Computed values

Compound	Symmetry	Case	lab value	Theory	Result
β-V<sub>2</sub>O<sub>5</sub>	-	Br-for-O substitution (site 5 of 5), site fraction 1/20	-	r2SCAN+D3(BJ)	a-axis length 6.391 Å; lattice parameter b 3.744 Å; c 7.403 Å; average bond length at the dopant site (2 nearest neighbors) 2.287 Å; ΔV<sub>atom</sub>/V<sub>atom</sub> 12.74 %
Ag<sub>2</sub>SiS<sub>3</sub>	P2<sub>1</sub>/c, #14	-	-	r2SCAN	a-axis length 6.641 Å; lattice parameter b 6.656 Å; c 13.23 Å; lattice parameter β (conventional cell) 118.1 degrees
Zr<sub>5</sub>Te<sub>4</sub>	I4/m, #87	-	a = 10.766, c = 3.842 Å (293 K, diffraction)	r2SCAN	a-axis length 10.86 Å; c 11.64 Å
ThSnI<sub>6</sub>	P-31c, #163	Sc-for-Th substitution, site fraction 1/4	-	r2SCAN	a-axis length 7.582 Å; c 14.00 Å; average bond length at the dopant site (6 nearest neighbors) 2.903 Å; ΔV<sub>atom</sub>/V<sub>atom</sub> -3.843 %
SiO<sub>2</sub>	Cmc2<sub>1</sub>, #36	S-for-O substitution (site 5 of 5), with 3.12% sulfur	-	HSE06	a-axis length 8.563 Å; lattice parameter b 10.34 Å; c 8.829 Å; average bond length at the dopant site (2 nearest neighbors) 2.112 Å; ΔV<sub>atom</sub>/V<sub>atom</sub> -0.739 %
Sc<sub>2</sub>Ni<sub>2</sub>In	-	(100) surface slab, with a thickness of about 7 Å, orientation given in the ordered crystal's own axes	-	PBEsol	a-axis length 3.307 Å; lattice parameter b 7.066 Å; average nearest-neighbor distance 2.541 Å; thickness excluding van der Waals radii 5.637 Å
La2Pd3AgP4	C222	Pt substituting for Pd (4-fold site), 1 in 9	-	r2SCAN	a-axis length 6.178 Å; lattice parameter b 6.188 Å; c 9.664 Å; average bond length at the dopant site (4 nearest neighbors) 2.537 Å; ΔV<sub>atom</sub>/V<sub>atom</sub> -0.029 %
tetragonal PrCu₂Ge₂	I4/mmm, tetragonal	-	a = 4.154, c = 10.206 Å (CeAl2Ga2 type)	PBEsol	a-axis length 4.080 Å; c 10.17 Å; density ρ 8.103 g/cc; average nearest-neighbor distance 2.565 Å; shortest interatomic distance 2.421 Å
CaRuPtSi<sub>2</sub>	I-4m2, #119	-	-	r2SCAN	a-axis length 4.096 Å; c 10.04 Å
ScRuGa	P-62m, #189	-	-	r2SCAN	a-axis length 7.129 Å; c 3.313 Å
FePd6In	P4/mmm	-	-	PBEsol	a-axis length 3.906 Å; c 7.762 Å
ScNi<sub>2</sub>	Fd-3m, #227	Nb-for-Sc substitution, site fraction 1/8	-	r2SCAN	a-axis length 6.838 Å; average bond length at the dopant site (16 nearest neighbors) 2.841 Å; ΔV<sub>atom</sub>/V<sub>atom</sub> -0.697 %